Simulation summary

Crystal; Symmetry; System; Functional; Remark; Volume [Å³/atom]; expt.
monoclinic ordered Sn0.0625Si0.25Ge0.6875; Pm; +2% (010) biaxial strain; MACE-MPA-0 (machine-learned potential); -; 24; -
orthorhombic BaCaZr2O6; Amm2; -; rigid-ion Morse (force field); -; 14; -
rhombohedral SrLi4CTe; R3m; -; PET-OMat-S (machine-learned potential); -; 18; -
hexagonal SiTa; P6_3/mmc; -; SevenNet-l3i5 (machine-learned potential); doubtful: it relaxed to a cell whose proportions differ from the given one's by over 8%; 16; -
monoclinic HfSiC2; Cm; -; PET-MAD-S 1.6 (machine-learned potential); -; 13; -
tetragonal Ba2TaSnO6; P4/mmm; +1.5% (001) biaxial strain; DFT (PBEsol); -; 14; -
tetragonal PbTiO3; -; -; PW91; -; 14; volume = 12.68 Å³/atom (298 K, diffraction)
trigonal Co2Ni2CuPd; P3m1; +1% axial strain in the [0001] direction; MACE-MPA-0 (machine-learned potential); -; 12; -
9R-ZnS; R3m; -; Stillinger-Weber (force field); -; 20; ZnS (P63mc): volume = 19.81 Å³/atom (diffraction)
AgCuO; Cmme; at 5 GPa; PET-OMAD-S (machine-learned potential); -; 13; -
tetragonal Co2ZrSi2; I4/mmm; +1% (001) biaxial strain; SevenNet-l3i5 (machine-learned potential); -; 14; -
orthorhombic SnSi2O6; C222; -; SevenNet-l3i5 (machine-learned potential); -; 17; -
tetragonal Co2PdPtCu4; P4mm; under an applied pressure of 5 GPa; DFT (PBE); -; 12; -
trigonal HfZr3Nb2N6; P3m1; -; MACE-MPA-0 (machine-learned potential); -; 12; -
orthorhombic PbAl2HfO6; Imm2; -; MACE-MPA-0 (machine-learned potential); -; 11; -
Al3AsSb2; Imm2; -; DFT (PBE); -; 28; -
tetragonal Pb2SnTiO6; P4/mmm; -; DFT (PBEsol); -; 13; -
monoclinic MoIrGe2; P2_1; -; r2SCAN meta-GGA; -; 15; -
BaAl2SnO6; I-42m; -; rigid-ion Morse (force field); -; 11; -
CaF2-type PtAl2; -; -1% (001) biaxial strain; DFT (PBE); -; 17; unstrained PtAl2 (Fm-3m): volume = 17.20 Å³/atom (diffraction)
rhombohedral V4ZrN5; R-3m; -; DFT (PBEsol); -; 9; -
high quartz (SiO2); -; +1.5% axial strain in the [1-100] direction; DFT (PBE); -; 14; unstrained SiO2 (P6222): volume = 13.23 Å³/atom (diffraction)
hexagonal GeTiO4; P6_3mc; -; rigid-ion Morse (force field); -; 22; -
orthorhombic NiNb2S5; Cmcm; -; PBE+D3(BJ); -; 19; -
α-cristobalite-like CO2; -; -; DFT (PBEsol); -; 8; CO2 (Pa-3): volume = 14.82 Å³/atom (150 K, diffraction)
trigonal Mg3Cd3S5Se; P3m1; -; PET-OMAD-S (machine-learned potential); -; 19; -
tetragonal Sr2HfZrO6; I4/m; -0.8% (001) biaxial strain; DFT-LDA; -; 13; -
ZrTa3AlC5; R3m; -; DFT-LDA; -; 11; -
SnGeSe2; Pm; -; PET-OMAD-S (machine-learned potential); -; 25; -
Cu6S5Te; P3m1; -; PET-OMat-S (machine-learned potential); -; 19; -
hexagonal Pd2Si; P6_3/mmc; under an applied pressure of 4.5 GPa; PET-OMat-S (machine-learned potential); -; 14; Pd2Si (P-62m) at ambient pressure: volume = 13.94 Å³/atom (diffraction)
cubic Laves phase ScAl2; -; -; r2SCAN meta-GGA; -; 18; -